Simulation summary

Task: estimate the PBE result for YAlN$_2$ in I4$_1$/amd, no. 141 (at a pressure of 9 GPa).
Answer: calculated smallest direct gap 1.114 eV

Task: estimate the r²SCAN result for tetragonal potassium niobate.
Answer: calculated smallest direct gap 2.890 eV

Task: estimate the HSE06@PBE result for InAlO$_3$ in R32, no. 155 (uniaxial strain ∥ [1$\bar{1}$00]: +2.25%, transverse dimensions constant).
Answer: calculated smallest direct gap 4.232 eV

Q: What does HSE06@PBE give for WMo$_3$S$_8$ in Cm, no. 8 (-1% uniaxial deformation along [010])?
A: The calculated smallest direct gap is 2.112 eV.

Q: What does GW (G0W0 from PBE) give for HCdOF in P63mc?
A: The calculated smallest direct gap is 4.230 eV.

Q: What does PBE give for La$_2$LuAlO$_6$ in C2/m, no. 12 (+1.6% uniaxial deformation along [001])?
A: The calculated smallest direct gap is 3.863 eV.

Q: What does mBJ give for Ba2ZrSnO6 in P4/mmm (-2.4% biaxial strain in the (001) plane)?
A: The calculated smallest direct gap is 4.078 eV.
Experiment gives unstrained BaZr0.5Sn0.5O3 (alloy, Pm-3m) a band gap of 4.2 eV (UV-vis diffuse reflectance at room temperature).

Task: estimate the HSE06 result for a 2D sheet of molybdenum disulphide (MoS$_2$).
Answer: calculated smallest direct gap 2.149 eV

Task: estimate the GFN1-xTB (tight binding) result for wurtzite silicon carbide (at a pressure of 15 GPa).
Answer: calculated smallest direct gap 4.308 eV
Measurements on SiC (cubic, F-43m) at ambient pressure find a smallest direct gap of 6.0 eV (300 K).

Task: estimate the HSE06@PBE result for a sheet of GeSb2Te4 (+3% biaxial strain in its plane).
Answer: calculated smallest direct gap 0.789 eV

Task: estimate the PBE result for CaCd$_2$P$_2$ in P$\bar{3}$m1, no. 164 (-1.6% uniaxial deformation along [11$\bar{2}$0]).
Answer: calculated smallest direct gap 0.896 eV
Experimentally, unstrained CaCd2P2 (P-3m1) has a band gap of 1.58 eV (powder, photoluminescence).

Q: What does PBE0@PBE give for cubic barium zirconate in Pm$\bar{3}$m, no. 221 (+2.4% uniaxial deformation along [111])?
A: The calculated smallest direct gap is 5.862 eV.
In experiments on unstrained BaZrO3 (cubic perovskite, Pm-3m), the smallest direct gap is 4.86 eV (UV-visible transmittance).

Task: estimate the r²SCAN result for GeSnO$_4$ in F$\bar{4}$3m, no. 216.
Answer: calculated smallest direct gap 2.727 eV

Task: estimate the LDA result for MgZn$_5$O$_6$ in P3m1, no. 156.
Answer: calculated smallest direct gap 0.916 eV

Q: What does HSE06@PBE give for Pb4Cd4S7Se in Cm?
A: The calculated smallest direct gap is 2.246 eV.

Q: What does PBEsol give for ScGaN$_2$ in C2/m, no. 12?
A: The calculated smallest direct gap is 1.390 eV.

Q: What does PBE+U give for rutile nickel(II) fluoride (under biaxial strain of +2.4% in the (001) plane, other dimensions fixed)?
A: The calculated smallest direct gap is 5.301 eV.
As measured, unstrained NiF2 (P42/mnm) has a band gap of 9.0 eV.

Task: estimate the PBE result for cubic perovskite CsHgF3 in Pm-3m (+2% biaxial strain in the (001) plane).
Answer: calculated smallest direct gap 2.203 eV

Q: What does HSE03 give for Ba$_2$ZrTiO$_6$ in P4mm, no. 99 (-1% uniaxial deformation along [100])?
A: The calculated smallest direct gap is 3.850 eV.

Q: What does PBE0 give for Ga5As3Sb2 in Cm?
A: The calculated smallest direct gap is 1.541 eV.
Experimentally, GaAs0.6Sb0.4 (alloy, F-43m) has a band gap of 0.95 eV (298 K, E0 transition; flash-evaporated films and bulk samples, optical measurement).

Q: What does r²SCAN give for a 2D sheet of MoSSe?
A: The calculated smallest direct gap is 1.638 eV.

Task: estimate the PBEsol result for In$_5$AlP$_4$As$_2$ in Cm, no. 8.
Answer: calculated smallest direct gap 0.464 eV

Q: What does mBJ give for Sr$_4$ZrSn$_3$O$_{12}$ in Pmmm, no. 47 (at a pressure of 2 GPa)?
A: The calculated smallest direct gap is 3.752 eV.

Q: What does HSE06 give for GeSi7 in R3m (+1.6% biaxial strain in the (0001) plane)?
A: The calculated smallest direct gap is 1.594 eV.